First-principles data

As measured, unstrained KTaO3 (Pm-3m) has a volume of 12.69 Å³/atom (298 K, diffraction). Calculations on cubic KTaO3 (-3% strain applied along the [111] axis) with DFT (r2SCAN) yield a V/N of 12.5 Å³/atom.
Calculations on orthorhombic Mg1 Se3 Zn2 in No. 44 with mBJ yield a hole effective mass (harmonic mean over directions) of 0.490 mₑ.
When unstrained Cu3SbS4 (famatinite, I-42m) is measured, the band gap is 0.74 eV (298 K). Calculations on famatinite Cu3SbS4 in I-42m (+0.75% biaxial strain in the (001) plane) with DFT-LDA yield a computed E_gap of 0.00 eV.
With RPBE, we obtain for orthorhombic Ir1 Ni1 W2 in No. 47 a DOS near EF (about ±0.2 eV) of 0.724 states/eV per atom and a mean magnitude of the group velocity on the Fermi surface of 3.789 10⁵ m/s.
With r2SCAN+D3(BJ), we obtain for Ta3Hf4VSi8 in Pmm2 a ΔHf of -0.37 eV per atom.
Calculations on monoclinic Dy2 K1 Rb1 S4 in No. 12 (-1% (001) biaxial strain) with DFT (PBE) yield a computed E_gap of 0.00 eV.
Calculations on rhombohedral Li2 Ni3 O8 Sb1 in No. 166 with DFT (PBEsol) yield an a-axis lattice constant of 5.781 Å, a unit cell dimension c of 14.62 Å, a density of 5.178 g/cm³, a mean nearest-neighbor separation of 1.925 Å, a shortest Sb–X distance (X in the first shell) of 2.002 Å and a maximum distance from Sb to its first-shell neighbors of 2.002 Å.
With DFT (PBE), we obtain for trigonal Cd1 Hg1 S1 Se1 in No. 156 a lowest q = 0 optical phonon frequency ν_opt (minus sign if imaginary) of 27.89 cm^-1.
Calculations on rock-salt NbC in No. 225 with SCAN yield a DOS near EF (about ±0.2 eV) of 0.352 states/eV per atom and a mean magnitude of the group velocity on the Fermi surface of 8.531 10⁵ m/s.
With MS2, we obtain for monoclinic Hf1 Ir2 Ni1 Si4 in No. 6 (-0.8% (010) biaxial strain) a DOS near EF (about ±0.2 eV) of 0.496 states/eV per atom.
Measurements on HgF2 (fluorite type, Fm-3m) at ambient pressure find a = 5.54 Å. Calculations on cubic HgF2 (at 2.5 gigapascals) with DFT (PBEsol) yield an a-axis lattice constant of 5.506 Å, a density of 9.492 g/cm³, a mean nearest-neighbor separation of 2.384 Å, a shortest F–X distance (X in the first shell) of 2.384 Å, a maximum distance from F to its first-shell neighbors of 2.384 Å and a volume change of -2.257 %.
Calculations on tetragonal As1 In2 P1 in No. 115 with DFT (PBE) yield an a-axis lattice constant of 4.288 Å, a unit cell dimension c of 6.066 Å, a density of 4.996 g/cm³ and a mean nearest-neighbor separation of 2.612 Å.
Calculations on trigonal Al1 In1 N2 in No. 156 (ε = +2.25% along [1-100], all other strain components zero) with DFT (PBEsol) (remark: without LO-TO splitting) yield a maximum zone-center phonon frequency (no LO-TO splitting) of 687 cm^-1.
Calculations on monoclinic Pb4 S2 Se1 Te1 in No. 6 with hybrid DFT (HSE06) yield a computed E_gap of 0.74 eV.
With PBEsol+D3, we obtain for a 2D slab of Bi1 Sb1 Te3 (biaxial in-plane strain ε = +2.4%) an electron affinity of 4.68 eV.
With hybrid DFT (HSE06), we obtain for trigonal S1 Se1 Ti1 in No. 156 (at the lattice parameters of SnSSe) a computed min. direct gap of 0.932 eV.